K2CoF2Br2 (C2/m) (-1% biaxial strain in the (001) plane) was studied in PBEsol (remark: doubtful: the cell isn't fully relaxed), where its net moment equals 0.43 μB per atom. Within DD-RSH-CAM, NaLuS2 (R-3m) is found to have a calculated smallest direct gap of 5.074 eV. orthorhombic Cu2GeSe3 ((001) in-plane biaxial strain of -1%) was studied in r2SCAN+D3(BJ), where its density of states within about 0.2 eV of the Fermi level equals 0.118 states/eV per atom. Within r2SCAN+rVV10, tetragonal Sc3CuNi2 (No. 123) is found to have a calculated band gap of 0.00 eV. orthorhombic PbCd4Se5 (No. 44) was studied in PBEsol, where its volume equals 30.0 Å³ per atom. tetragonal Cs2RhClBr5 (No. 107) was studied in OFR2, where its volume equals 31.4 Å³ per atom. Within PBEsol, orthorhombic NbWRuC3 (No. 38) is found to have a density of states within about 0.2 eV of the Fermi level of 0.286 states/eV per atom, a shear modulus (Hill average) of 221.4 GPa, a Young's modulus (Hill average) of 550.5 GPa, a Drude plasma energy (mean over directions) of 3.030 eV, a resistivity times mean free path, ρλ (mean over directions) of 19.84 10⁻¹⁶ Ω m² and a Poisson's ratio (Hill average) of 0.243. orthorhombic Ti2AgAl3 (No. 65) ((010) in-plane biaxial strain of +1.5%) was studied in PBEsol, where its volume equals 16.1 Å³ per atom. Within LDA (VWN), tetragonal La2AsSe (No. 123) is found to have a density of states within about 0.2 eV of the Fermi level of 0.427 states/eV per atom and a mean Fermi velocity of 6.083 10⁵ m/s. monoclinic Sn2Pb2S3Se (No. 8) was studied in HSE06, where its calculated band gap equals 0.48 eV. Within PBEsol, cubic Cs3TeO4F (No. 215) ((111) in-plane biaxial strain of -1.5%) is found to have a volume of 25.2 Å³ per atom. Ti4AlC2S (P-6m2) was studied in RPA@r2SCAN, where its energy of formation equals -1.06 eV per atom. Within HSE06, cubic perovskite BaSnO3 is found to have a volume of 14.0 Å³ per atom. In the lab, it shows a volume of 13.87 Å³/atom (diffraction). rhombohedral SnGeSeTe (No. 160) ((0001) in-plane biaxial strain of +3%) was studied in PET-OMAD-S (machine-learned potential), where its volume equals 26.9 Å³ per atom. Within TASK, rhombohedral Ba3La4O9 (No. 155) is found to have a calculated band gap of 5.02 eV. Within PBEsol, cubic Ba3MgN (No. 221) is found to have a lowest optical phonon at the zone centre (negative if imaginary) of -200.9 cm⁻¹.